DFT results

Compound	Symmetry	System	Theory	Remark	Result	measured
Sn<sub>3</sub>Ti<sub>5</sub>	P6<sub>3</sub>/mcm, #193	Lu on the Ti site (LuTi) (8-fold site), 1/20 substitution	optB88-vdW	-	DOS near E<sub>F</sub> (about ±0.4 eV) 0.997 states/eV per atom	-
AlRuSrO<sub>6</sub>	P312, #149	neutral Sr self-interstitial (Sr<sub>i</sub>), vs. pure elements, 27 atoms/cell	DFT-HSE06	doubtful: it includes the strain energy of another functional's geometry	defect formation energy -5.67 eV	-
Ca2BN2F	Pnma	Ni substituting for B, 1 in 8	DFT-PBEsol	-	substitutional energy 4.81 eV	-
Al<sub>2</sub>GaInP<sub>4</sub>	I-42m, #121	(100) facet, 11.1 Å thick film	DFT-PBEsol	-	surface formation energy 1.16 J m⁻²	-
Cu<sub>4</sub>Pt<sub>2</sub>La<sub>3</sub>	C2/m, #12	(110) facet, 7.9 Å thick film	BEEF-vdW	-	surface formation energy 1.11 J m⁻²	-
Ni<sub>5</sub>PtFe<sub>2</sub>	R3m, #160	-	r²SCAN+rVV10	doubtful: it includes the strain energy of another functional's geometry	ΔH<sub>f</sub> 0.01 eV atom⁻¹	-
CuCdAlS3	Cm	(010) surface, 5.7 Å film	DFT-HSE06	-	ionization potential (IP) 5.98 eV	-
Ga<sub>2</sub>Ru<sub>3</sub>La<sub>5</sub>	I2<sub>1</sub>3, #199	Sn on the Ga site (SnGa), 1/8 substitution	DFT-r2SCAN	-	substitutional energy -0.18 eV	-
CoVSi	P-62m, #189	neutral vanadium-on-Co antisite defect, vs. pure elements, 27 atoms/cell	DFT (LDA)	doubtful: it includes the strain energy of another functional's geometry	defect formation energy 0.37 eV	-
Ba3CaSr2Fe2O12	P-4	-	DFT-r2SCAN	-	V/N 14.6 Å^3/atom	-
W<sub>3</sub>Ta<sub>5</sub>	P4/mmm, #123	Zr on the Ta site (ZrTa) (site 3 of 3), 1/20 substitution	MACE-MPA-0 (machine-learned potential)	-	substitutional energy 0.71 eV	-
FePrSi	P4/nmm, #129	(100) facet, 4.0 Å thick film	PBEsol+SOC	doubtful	vacuum work function 3.24 eV	-
MoWS2Se2	P2/m	-	DFT (LDA)	-	calculated bandgap 0.89 eV	MoWS2Se2 (alloy, P63/mmc): optical gap = 1.74 eV (nanostructure, UV-Vis absorbance)
Zr<sub>3</sub>Hf<sub>2</sub>N<sub>5</sub>	I4/mmm, #139	-	DFT-HSE06	-	calculated bandgap 0.00 eV	-
ZnRhRuTi	-	slab cut parallel to the (110) plane, ≈9 Å thick, Rh → Ir substitution at the outermost Rh sites	DFT-HSE06	-	vacuum work function 4.67 eV	-
Ag<sub>2</sub>TeS	Cmc2<sub>1</sub>, #36	(100) facet, 4.4 Å thick film	r²SCAN+rVV10	-	electron affinity (EA) 3.74 eV	-
TiCrP	P-62m	-	PET-OMat-S (machine-learned potential)	-	V/N 12.8 Å^3/atom	volume = 12.96 Å³/atom (diffraction)
Fe2Pt5Ni3	C2/m	-	DFT-PBEsol	-	average distance d<sub>avg</sub> from Fe to the 12 nearest atoms 2.645 Å	-
chalcopyrite-type CuPN<sub>2</sub>	-	Cl on the N site (ClN), 1/16 substitution	r²SCAN0	-	calculated largest gap near E<sub>F</sub> 2.808 eV; calculated E<sub>gap</sub> (HOMO-LUMO) 2.808 eV	-
Mg₄AuCu intermetallic	I422, no. 97	Ag substituting for Cu, 1/4 substitution	DFT-HSE06	doubtful: it includes the strain energy of another functional's geometry	substitutional energy -0.06 eV	-
GeCu<sub>2</sub>O<sub>4</sub>	Fddd, #70	Pd on the Cu site (PdCu), 1/8 substitution	DFT-r2SCAN	-	substitutional energy 0.94 eV	-
Ti<sub>2</sub>Hf<sub>3</sub>S<sub>5</sub>Se<sub>5</sub>	Cm, #8	-	DFT-r2SCAN	-	calculated bandgap 0.23 eV	-
BeCu2Br4	I-42m	-	DFT-r2SCAN	-	hole effective mass (harmonic mean over directions) 1.355 m0	-
Cd<sub>4</sub>ZnSeSTe<sub>3</sub>	Cm, #8	-	PET-OMat-S (machine-learned potential)	-	isotropic aggregate V<sub>S</sub> 1.713 km/s; elastic Debye temperature θ<sub>D</sub> 181.3 K	-
RhCr<sub>2</sub>	Fd-3m, #227	Mn on the Cr site (MnCr), 1/16 substitution	DFT-r2SCAN	-	DOS near E<sub>F</sub> (about ±0.4 eV) 0.835 states/eV per atom	-
AlPtSc	Pnma, #62	(001) facet, 15.0 Å thick film	DFT-PBEsol	-	DOS near E<sub>F</sub> (about ±0.2 eV) 0.588 states/eV per atom	-
Al<sub>6</sub>Sc<sub>2</sub>Y	P6/mmm, #191	(10-10) facet, 13.4 Å thick film	SG4	-	vacuum work function 4.35 eV	-
GaInSe<sub>3</sub>	Cc, #9	neutral Se vacancy (VSe) (next to 1 Ga and 1 In), vs. pure elements, 30 atoms/cell	DFT-r2SCAN	-	defect formation energy 1.44 eV	-
Ni<sub>5</sub>Ta	C2/m, #12	(100) facet, 7.6 Å thick film	optB88-vdW	-	DOS near E<sub>F</sub> (about ±0.2 eV) 1.164 states/eV per atom	-
TiLi<sub>2</sub>TeO<sub>6</sub>	R3, #146	Pb on the Li site (PbLi) (3-fold site), 1/8 substitution	SevenNet-l3i5+D3(BJ) (machine-learned potential)	-	substitutional energy 3.84 eV	-
MgNaRbO<sub>2</sub>	C2/c, #15	-	SevenNet-l3i5 (machine-learned potential)	-	K<sub>0</sub> 48 GPa	-
Al<sub>2</sub>SrSe<sub>4</sub>	Cccm, #66	-	PBEsol+D3(BJ)	-	calculated largest gap near E<sub>F</sub> 3.093 eV; calculated E<sub>gap</sub> (HOMO-LUMO) 3.093 eV	-